Computed values

When ZrV2O4 (space group P3121) is calculated with r2SCAN meta-GGA, the total magnetic moment per atom is 0.0 μB per atom.
When trigonal CoPd₂ intermetallic (space group #164) is calculated with r2SCAN meta-GGA, the density is 10.85 g/cm^3, the decomposition energy ΔEd (compound minus competing phases) is 39 meV atom⁻¹, the cohesive energy of the solid is 4.28 eV per atom and the density of states at the Fermi energy is 0.91 per eV per atom.
We ran r²SCAN+U+rVV10 on orthorhombic Bi₂CoO₃(SO₄) (space group #57) and found that its total magnetic moment per atom is 0.0 μB per atom.
When orthorhombic SrCa₃Mn₈O₁₆ (strontium calcium manganese oxide) (space group #31) is calculated with r²SCAN+U, the incompressibility is 136 GPa.
In experiments on GdBO3 (C2/c), the saturation moment per atom is 1.32 μB (powder, 2 K, magnetisation saturated in 9 T). We ran r2SCAN meta-GGA on rhombohedral GdBO₃ (space group #167) and found that its total magnetic moment per atom is 0.0 μB per atom.
When tetragonal NaGdRu₃Si₃ (sodium gadolinium ruthenium silicide) (space group #129) is calculated with r²SCAN, with faces that a learned potential relaxed and DFT didn't, the 5 nm particle formation energy from slabs optimized with a machine learning potential rather than DFT is -0.558 eV per atom.
When Sc2Te3 (space group P2/m) is calculated with r²SCAN+rVV10, the shear elastic modulus is 25 GPa and the Young's modulus E is 61 GPa.
We ran r²SCAN+U on Fe2TiO5 (space group Cmcm) and found that its total magnetic moment per atom is 0.0 μB per atom.
We ran r2SCAN meta-GGA on hexagonal Mg₃Pt₅B (magnesium platinum boride) (space group #189) and found that its density is 13.40 g/cm^3, its cohesive energy of the solid is 5.13 eV per atom and its density of states at the Fermi energy is 0.253 per eV per atom.
When orthorhombic NaNb₈In intermetallic (space group #51) is calculated with r²SCAN+rVV10, the total magnetic moment per atom is 0.0 μB per atom.
We ran GGA-PBEsol on the (202̄1) surface of hexagonal Rh₃Sn₂B (rhodium tin boride) (space group #191) and found that its surface energy σ is 1.6 J m-2.
We ran r²SCAN+rVV10 on orthorhombic ZrTa₂C₃ (zirconium tantalum carbide) (space group #71) and found that its theoretical E_gap is 0.0 eV.
When trigonal Lu₂BiO₂ (lutetium bismuth oxide) (space group #164) is calculated with r²SCAN+rVV10, the formation enthalpy is -2.8 eV per atom.
We ran r2SCAN meta-GGA on tetragonal YZrSiAsS₂ (space group #129) and found that its volume per atom is 19 A^3/atom.
We ran GGA-PBEsol on Ti2W2C3 (space group Cmmm) and found that its volume per atom is 11 A^3/atom.
When Li2TaNbO4 (space group Amm2) is calculated with r²SCAN+rVV10, the formation enthalpy is -2.6 eV per atom.